First-principles data

## CFTS [No. 42], (001) plane strained biaxially by -1.5%
SevenNet-l3i5 (machine-learned potential) results
cell volume per atom: 20 Å^3/atom
experiment: unstrained Cu2FeSnS4 (P-42m): volume = 19.84 Å³/atom (diffraction)

## CuPt$_2$Fe [No. 47], +1% uniaxial strain parallel to [010]
CHGNet 0.3.0 (machine-learned potential) results
cell volume per atom: 14 Å^3/atom